{"compound": "SnSb2Te4", "system": "Ga_Sn in a sheet, 1 out of 4", "method": "r2SCAN meta-GGA", "work function [eV]": 4.88}
{"compound": "AuAl", "space_group": "P21/m, #11", "system": "(010) surface, 8.7 Å thick film", "method": "DFT (PBE)", "work function [eV]": 4.19}
{"compound": "Co (cobalt)", "space_group": "Fm-3m, #225", "system": "(110) surface, 9.8 Å thick film", "method": "DFT (PBEsol)", "remark": "doubtful", "work function [eV]": 4.60, "experiment": "Co (fcc, Fm-3m): work function = 5 eV"}
{"compound": "C", "space_group": "R-3m", "system": "sheet, 3 layers", "method": "DFT-LDA", "work function [eV]": 4.53, "experiment": "C (graphene monolayer, P63/mmc): work function = 4.47 eV (monolayer, UPS)"}
{"compound": "RuIr5", "space_group": "C2/m, #12", "system": "(100) surface, 8.8 Å thick film", "method": "DFT-LDA", "work function [eV]": 5.76}
{"compound": "Ta2NbC3", "space_group": "C2/m, #12", "system": "(100) surface, 20.0 Å thick film", "method": "optB88-vdW", "work function [eV]": 3.92}
{"compound": "HfBiZn", "space_group": "P4/mmm, #123", "system": "(110) surface, 4.6 Å thick film", "method": "r2SCAN meta-GGA", "remark": "doubtful: the cells may differ in a second way, such as a distortion that only some of them made, so their differences needn't come from the stated change", "work function [eV]": 4.60}
{"compound": "Cu4Al", "space_group": "R-3m", "system": "(10-11) surface, 9.0 Å film", "method": "DFT (PBEsol)", "work function [eV]": 4.37}
{"compound": "YGa2", "space_group": "P6/mmm, #191", "system": "(11-20) surface, 6.3 Å thick film", "method": "DFT (PBEsol)", "work function [eV]": 4.24}
{"compound": "rhombohedral Bi", "space_group": "R-3m", "system": "(11-20) surface, 11.5 Å film", "method": "DFT (PBE)", "work function [eV]": 4.23, "experiment": "Bi (rhombohedral, R-3m): work function = 4.34 eV"}
{"compound": "theta-Al2Cu", "space_group": "I4/mcm, #140", "system": "(101) surface, 9.5 Å thick film", "method": "DFT-LDA", "work function [eV]": 4.71}
{"compound": "Mo", "space_group": "Im-3m", "system": "(001) surface, 4.7 Å film", "method": "DFT-LDA", "work function [eV]": 4.33, "experiment": "work function = 4.53 eV (bcc, single crystal, (001) face)"}
{"compound": "AlNbN2", "space_group": "R-3m", "system": "(11-20) surface, 7.2 Å film", "method": "DFT-LDA", "work function [eV]": 3.94}
{"compound": "Nb2RhGa", "space_group": "Pmmm", "system": "(110) surface, 6.9 Å film", "method": "DFT (PBEsol)", "work function [eV]": 4.76}
{"compound": "δ-hafnium nitride", "system": "(001) surface, 11.2 Å thick film", "method": "DFT (PBE)", "work function [eV]": 2.19, "experiment": "HfN (Fm-3m): work function = 3.7 eV"}
{"compound": "Cu3Sn", "space_group": "Pmmn, #59", "system": "(100) surface, 4.3 Å thick film", "method": "r2SCAN meta-GGA", "work function [eV]": 4.58}
{"compound": "Zr4TiC5", "space_group": "C2/m, #12", "system": "(100) surface, 9.5 Å thick film", "method": "DFT (PBE)", "work function [eV]": 3.46}
{"compound": "bcc iron", "system": "(001) surface, 9.9 Å thick film", "method": "DFT (PBEsol)", "work function [eV]": 3.98, "experiment": "work function = 4.67 eV ((001) face)"}
{"compound": "V2N", "space_group": "I41/amd", "system": "(110) surface, 4.2 Å film", "method": "DFT (PBEsol)", "work function [eV]": 3.75}
{"compound": "Mg3Au", "space_group": "P63/mmc, #194", "system": "(0001) surface, 17.0 Å thick film", "method": "DFT (PBE)", "work function [eV]": 3.30}
{"compound": "TiSi (titanium monosilicide)", "space_group": "Cmmm, #65", "system": "(100) surface, 10.9 Å thick film", "method": "revPBE", "work function [eV]": 3.76}
{"compound": "TiNbRu4Al2", "space_group": "R-3m, #166", "system": "(10-10) surface, 5.0 Å thick film", "method": "r2SCAN meta-GGA", "work function [eV]": 4.17}
{"compound": "Ta4InTe4Se4", "space_group": "F-43m, #216", "system": "(001) surface, 16.5 Å thick film", "method": "r2SCAN meta-GGA", "work function [eV]": 4.85}
{"compound": "W (tungsten)", "system": "film with its surfaces parallel to the (110) planes, roughly 9 Å in thickness, outermost W sites occupied by Ta", "method": "DFT-LDA", "work function [eV]": 4.97}
{"compound": "CaMn5S6", "space_group": "C2/m, #12", "system": "(100) surface, 16.6 Å thick film", "method": "DFT (PBE)", "remark": "not the ground state", "work function [eV]": 4.51}
{"compound": "fcc aluminum", "system": "(111) surface, 16.2 Å thick film", "method": "DFT (PBE)", "work function [eV]": 3.81, "experiment": "work function = 4.3 eV (single crystal, (111) face)"}
{"compound": "Ni2GeSi", "space_group": "Pmn21, #31", "system": "(100) surface, 3.4 Å thick film", "method": "DFT (PBE)", "work function [eV]": 4.61}
{"compound": "CoPd", "space_group": "C2/m, #12", "system": "(100) surface, 4.4 Å thick film", "method": "DFT (PBE)", "work function [eV]": 4.94}
{"compound": "TiNiSi2", "space_group": "Pmn21, #31", "system": "(100) surface, 5.7 Å thick film", "method": "r2SCAN meta-GGA", "work function [eV]": 4.47}
{"compound": "TaNbAsP", "space_group": "Imm2", "system": "(010) surface, 10.2 Å film", "method": "DFT (PBEsol)", "work function [eV]": 4.67}
{"compound": "HfTe2", "system": "Bi substituting for Te in a sheet, 1 in 24", "method": "r2SCAN meta-GGA", "work function [eV]": 4.96}
{"compound": "PtHg2GaPb2", "space_group": "R-3m, #166", "system": "(11-20) surface, 4.7 Å thick film", "method": "DFT (PBEsol)", "work function [eV]": 3.86}